First-principles data

[r²SCAN+rVV10] La3TiBi5 (P63/mcm): total magnetic moment per atom = 0.00 μB per atom
[r2SCAN meta-GGA] CaThF4 (P4/mmm): total magnetic moment per atom = 0.00 μB per atom
[HSE06 hybrid DFT] KO3 (Imm2): total magnetic moment per atom = 0.00 μB per atom
[GGA-PBE] RbLu2F7 (Cmmm): total magnetic moment per atom = 0.00 μB per atom
[r²SCAN+rVV10] SeOCl2 (P-1): total magnetic moment per atom = 0.00 μB per atom
[r²SCAN+rVV10] CsGdSe2 (R-3m): total magnetic moment per atom = 0.00 μB per atom
[GGA-PBE] LaBi(BO3)2 (Pc): total magnetic moment per atom = 0.00 μB per atom
[r²SCAN+rVV10] Ra2PbSn2S5 (Pc): total magnetic moment per atom = 0.00 μB per atom
[r2SCAN meta-GGA] MnPb4 (P-3m1): total magnetic moment per atom = 0.00 μB per atom
[r2SCAN meta-GGA] ThIrH5 (Pmc21): total magnetic moment per atom = 0.00 μB per atom
[r²SCAN+rVV10] Mg3MnTe4 (Amm2): total magnetic moment per atom = 0.00 μB per atom
[r²SCAN+rVV10] half-Heusler FeTiTe: total magnetic moment per atom = 0.00 μB per atom
[r2SCAN meta-GGA] KZr3Te6 (R-3): total magnetic moment per atom = 0.00 μB per atom
[r2SCAN meta-GGA] GdNbVN4 (Amm2): total magnetic moment per atom = 0.94 μB per atom
[r2SCAN meta-GGA] SiNH (Pmn21): total magnetic moment per atom = 0.00 μB per atom
[GGA-PBE] Si-V: total magnetic moment per atom = 0.00 μB per atom
[r2SCAN meta-GGA] SmAu4Tl2 (I4/mmm) (remark: 4f moments left out): total magnetic moment per atom = 0.00 μB per atom
[r²SCAN+rVV10] AgIO4 (I41/a): total magnetic moment per atom = 0.00 μB per atom
[GGA-PBE] β-MoB2 (R-3m): total magnetic moment per atom = 0.00 μB per atom
[GGA-PBE] CrSBr (I41md): total magnetic moment per atom = 1.00 μB per atom; vs experiment: CrSBr (orthorhombic layered van der Waals, Pmmn): saturation moment per atom = 0.9167 μB (single crystal, in a saturating field, magnetization)
[r2SCAN meta-GGA] LaMgIr3Si (P-6m2): total magnetic moment per atom = 0.00 μB per atom
[PBE+U] VSbO4 (I41md) (remark: the magnetic order is undecided): total magnetic moment per atom = 0.33 μB per atom
[r²SCAN+rVV10] K2NiF4-type La2NiO4: total magnetic moment per atom = 0.00 μB per atom
[r²SCAN+U+rVV10] K2MnCl4 (Fd-3m) (remark: the magnetic order is undecided): total magnetic moment per atom = 0.00 μB per atom